DFT results

crystal	symmetry	system	lab value	functional	remark	result
orthorhombic Mn2Co(001) surface	Fmmm	6.0 Å thin film	-	GGA-PBEsol	-	γ_surf 3.35 J/m^2
Zn2SSe	P63mc	(10-10) surface, 13.4 Å film	-	GGA-PBEsol	-	average nearest-neighbor distance 2.311 Å; geometric slab thickness excluding atomic radii 13.06 Å; smallest interatomic separation 2.239 Å
monoclinic yttrium orthoniobate	P2/c	-	-	GGA-PBEsol	-	a 5.090 Å; lattice constant b 5.396 Å; c-axis length 5.283 Å
monoclinic Cu3Al2(001) surface	C2/m	4.2 Å thin film	-	GGA-PBE	doubtful: it includes the strain energy of another functional's geometry	γ_surf 1.43 J/m^2
orthorhombic K5Cl3Br2(100) surface	Immm	6.7 Å thin film	-	GGA-PBE	-	calculated bandgap energy 4.29 eV
wurtzite aluminium arsenide(11-20) surface	P63mc	12.1 Å thin film	bulk AlAs (F-43m): band gap 2.2 eV (298 K)	RPBE	-	calculated bandgap energy 1.67 eV
WSSe	R3m	sheet, 3 layers	-	PBE+D3(BJ)	doubtful: the gap is so narrow that the bands may be inverted	hole conductivity effective mass (directional harmonic mean) 1.082 m0
monoclinic ScVB2(010) surface	P21/m	7.6 Å thin film	-	GGA-PBE	-	mean density of states in a window of roughly ±0.2 eV centred on EF 0.727 states/eV per atom
BaLiAgGeSe4	I-4	-	-	r²SCAN	-	calculated width of the largest electronic gap close to EF 1.172 eV; calculated HOMO-LUMO energy gap ΔEHL 1.172 eV
In4AlSb5	R3m	(11-20) surface, 4.6 Å film	-	GGA-PBEsol	-	average nearest-neighbor distance 2.739 Å; geometric slab thickness excluding atomic radii 3.008 Å; smallest interatomic separation 2.628 Å
monoclinic Bi2Sb2Se3Te3	Cm	-	-	PBE+D3(BJ)	-	volume 29.9 Å3/atom
tetragonal Na2Mn2AsSb	P4mm	Ge_Sb, sublattice concentration 1/4	-	DFT-LDA	not the ground state; doubtful: it includes the strain energy of another functional's geometry	substitution energy E_sub 0.07 eV
trigonal CaBe2As2	P-3m1	neutral V_As, 45-atom supercell	-	HSE	doubtful	total spin moment ms of the cell 1 μ_B
orthorhombic In2SeS(100) surface	Pmn21	8.2 Å thin film	-	BLYP+D3	-	calculated bandgap energy 1.24 eV
monoclinic VTiSi4	C2/m	-	-	PET-MAD-S 1.6 (machine-learned potential)	-	modulus of rigidity (Hill average) 99.03 GPa; Young's modulus (Voigt–Reuss–Hill average) 241.8 GPa; Γ-point frequency of the computational cell's topmost phonon branch 476.4 cm-1
trigonal TaMoN2(10-10) surface	P-3m1	7.4 Å thin film	-	DFT-LDA	-	average nearest-neighbor distance 2.110 Å; geometric slab thickness excluding atomic radii 6.178 Å; smallest interatomic separation 2.076 Å
Cu3Au-type Cu3Pt(111) surface	-	4.3 Å thin film	-	DFT-LDA	doubtful: it includes the strain energy of another functional's geometry	γ_surf 2.22 J/m^2
trigonal Mo2SSe3	P3m1	neutral S_Se (site 1 of 3), 24-atom cell, chemical potentials of the pure elements	-	MACE-MPA-0+D3(BJ) (machine-learned potential)	-	E_f -0.44 eV
cubic Cu3AgBr4	P-43m	-	-	AM05	-	calculated bandgap energy 0.84 eV
trigonal tellurium(10-11) surface	-	14.8 Å thin film	-	GGA-PBEsol	-	geometric slab thickness excluding atomic radii 15.30 Å
cubic ZrNbF6	Fm-3m	Sc_Zr, sublattice concentration 1/4	-	GGA-PBE	doubtful	mean density of states in a window of roughly ±0.4 eV centred on EF 0.835 states/eV per atom
monoclinic Na5InSe4	P21/m	-	-	GGA-PBEsol	-	volume 25.9 Å3/atom
tetragonal lithium bromide	I4/mmm	S_Br, 1-in-16 doping, with +2% equibiaxial strain parallel to (001)	-	GGA-PBE	-	a 3.973 Å; c-axis length 5.434 Å; ⟨dNN⟩ (dopant site, 6-fold coordination) 2.666 Å; relative change in volume per atom 0.109 %
monoclinic WMoSe3Te	P2/m	-	-	MACE-MPA-0+D3(BJ) (machine-learned potential)	-	modulus of rigidity (Hill average) 31.61 GPa; Young's modulus (Voigt–Reuss–Hill average) 80.18 GPa
α-GeSe	Pnma	sheet, 3 layers	GeSe (Pnma): electron affinity 4.27 eV (ionisation energy less the band gap)	HSE06@PBE	-	EA 3.40 eV
monoclinic Sc3AlN4(010) surface	C2/m	7.7 Å thin film	-	DFT-LDA	-	EA 3.25 eV
trigonal MoSSe	P-3m1	two-dimensional structure, 2 ML	MoSSe (P3m1): band gap 1.96 eV (film, 1 layer, 13 K, scanning tunnelling spectroscopy)	HSE06@PBE	-	calculated bandgap energy 1.71 eV
B2 ScCu	-	-	-	GGA-PBE	-	mean density of states in a window of roughly ±0.4 eV centred on EF 0.821 states/eV per atom; direction-averaged Drude plasma frequency 5.110 eV; direction-averaged resistivity scaling figure of merit (ρ0λ) 9.854 10⁻¹⁶ Ω m²
trigonal Ga3AlN4	P3m1	C_N (site 3 of 4), sublattice concentration 1/16	-	GGA-PBE	-	a 3.202 Å; c-axis length 10.45 Å; ⟨dNN⟩ (dopant site, 4-fold coordination) 1.976 Å; relative change in volume per atom 0.911 %
orthorhombic TiPtSi2	Pmn21	-	-	GGA-PBEsol	-	mean density of states in a window of roughly ±0.4 eV centred on EF 0.422 states/eV per atom
In3AlP4	P3m1	(11-20) surface, 6.1 Å film	-	GGA-PBEsol	-	ionization potential 5.56 eV
monoclinic LiAgF4(001) surface	P21/c	12.1 Å thin film	-	HSE06@PBE	-	calculated bandgap energy 2.67 eV